According to PET-OMat-S (machine-learned potential), AuPtSr4 in P4/mmm has a mean atomic volume of 35.9 Å³/atom.

According to PET-MAD-S 1.6 (machine-learned potential), Sn2GeSi5 in P-42m has a mean atomic volume of 23.9 Å³/atom.

At the MS-PBEl level, ZnCd3S2Se2 in R3m shows a mean atomic volume of 26.1 Å³/atom.

According to r²SCAN-L, InLa2MgN in P4/mmm has a mean atomic volume of 23.9 Å³/atom.

According to rVV10, AgHS in Aem2 has a mean atomic volume of 18.8 Å³/atom.

At the PET-OMat-S (machine-learned potential) level, magnesium selenide in I-4m2 shows a mean atomic volume of 27.0 Å³/atom.

According to r2SCAN, Mg2LaTaSe6 in R-3 has a mean atomic volume of 26.0 Å³/atom.

According to r²SCAN+rVV10, HfTiSe2Te2 in P3m1 has a mean atomic volume of 26.5 Å³/atom.

According to r2SCAN, Cd2SnCs2Te4 in C2/m has a mean atomic volume of 38.9 Å³/atom.

At the MACE-MPA-0 (machine-learned potential) level, tantalum(II) oxide in R-3m shows a mean atomic volume of 11.5 Å³/atom. In experiments on TaO (Fm-3m), the volume is 10.50 Å³/atom (diffraction).

According to r²SCAN+rVV10, GaInTe2S in Cm has a mean atomic volume of 28.8 Å³/atom.

At the PBEsol level, bismuth oxysulphide in Pnnm (uniaxial [001] strain of +1%) shows a mean atomic volume of 17.5 Å³/atom.

According to rMS-RPBEl, AsTe2 in P-3m1 has a mean atomic volume of 27.4 Å³/atom.

At the PBEsol level, InIrTaLi in F-43m shows a mean atomic volume of 15.5 Å³/atom.

According to rVV10, gold tribromide in P-1 (at a pressure of 4.5 GPa) has a mean atomic volume of 25.9 Å³/atom. When AuBr3 (P21/c) at ambient pressure is measured, the volume is 30.66 Å³/atom (diffraction).

According to optB88-vdW, GaCuPdIr in F-43m has a mean atomic volume of 14.0 Å³/atom.